Formula  Symmetry  Case  expt.  Functional  Remark  Calculated smallest valence-to-conduction band separation at the same k-point [eV]
Sr2ZnSn2OS6  P-421m, No. 113  on the r2SCAN structure  band gap 3.52 eV (tetragonal)  G₀W₀@r2SCAN, plus r2SCAN's shift by spin-orbit coupling  -  3.77
KBO2  R-3c  -  -  BLYP  -  4.03
B4C  Cm, No. 8  -  B4C (icosahedral, R-3m): band gap 2.0 eV  DFT-PBEsol  -  3.02
YbCl2  Pbca, No. 61  -  -  MS2  -  1.02
Bi2O2Se  I4/mmm, No. 139  -  -  LAK  -  1.73
K3GdF6  P21/c  -  -  HSE06+D3  -  8.42
6H-Ba3ZnSb2O9  -  -  -  r2SCAN0  -  5.65
ferroelectric Sn2P2S6  -  on the r2SCAN structure  -  DFT-HSE06  it relaxed far from the starting structure  2.90
KCu4AsS4  P21, No. 4  on the r2SCAN structure  -  PBE0  -  2.98
LiGaO2  Pna21, No. 33  on the r2SCAN structure  band gap 5.2 eV  r2SCAN0  -  6.19
layered LiVO2  -  -  -  r2SCAN0  -  4.44
NaCl-type RbH  -  -  band gap 4.91 eV (powder, optical transmission)  r2SCAN+D3  -  3.31